First-principles data

intermetallic Cu₅NiSn₂ (Pmm2) was studied in MACE-MPA-0 (machine-learned potential), where its lowest optical phonon at the zone centre (negative if imaginary) equals 85.61 cm⁻¹.
GaAlPSb (P3m1) (+3.38% shear strain between [1-100] and [0001]) was studied in PBEsol, where its calculated band gap equals 0.00 eV.
ordered Ga₀.₅In₀.₅As₀.₅Sb₀.₅ (Pmm2) (strained +6.75% in shear between [100] and [010]) was studied in r2SCAN, where its energy relative to the unstrained cell equals 8.445 meV/atom and its shear stress equals 1.411 GPa.
Within PBE, Sn₃N₄ (tin nitride) (I-43d) (remark: without LO-TO splitting) is found to have a top optical phonon of 681 cm⁻¹.
TaNbO₅ (tantalum niobium oxide) (P2₁/m) (+2.4% axial strain in the [010] direction) was studied in PBE (remark: doubtful), where its hole mass (harmonic mean over directions) equals 2.345 m_e.
Within MACE-MPA-0 (machine-learned potential), PtLiSi (platinum lithium silicide) (F-43m) ((001) plane strained biaxially by +3%) (remark: without LO-TO splitting) is found to have a top optical phonon of 450 cm⁻¹.
zincblende CdSe (at 6 GPa) was studied in PET-OMAD-S (machine-learned potential), where its volume equals 25.6 Å³ per atom. In experiments on CdSe (P63mc) at ambient pressure, the volume is 28.05 Å³/atom (diffraction).
Within PBE, Fe (I4/mmm) ((110) plane strained biaxially by -3.6%) is found to have a strain normal to the (110) plane of 3.699 %.